{"compound": "Sr2YTaO6 (strontium yttrium tantalate)", "space_group": "P2_1/c, #14", "method": "PBEsol", "calculated energy gap [eV]": 3.9, "experimental value": "band gap 4.7 eV (powder, diffuse reflectance)"}
{"compound": "CrFeCo2", "space_group": "I-4m2, #119", "method": "LDA", "remark": "doubtful", "calculated energy gap [eV]": 0.0}
{"compound": "VGa3", "space_group": "I4/mmm", "system": "(100) surface, 3.7 Å film", "method": "HSE06", "calculated energy gap [eV]": 0.0}
{"compound": "Y3Rh2PdIn3", "space_group": "P-62m, #189", "method": "rev-vdW-DF2", "calculated energy gap [eV]": 0.0}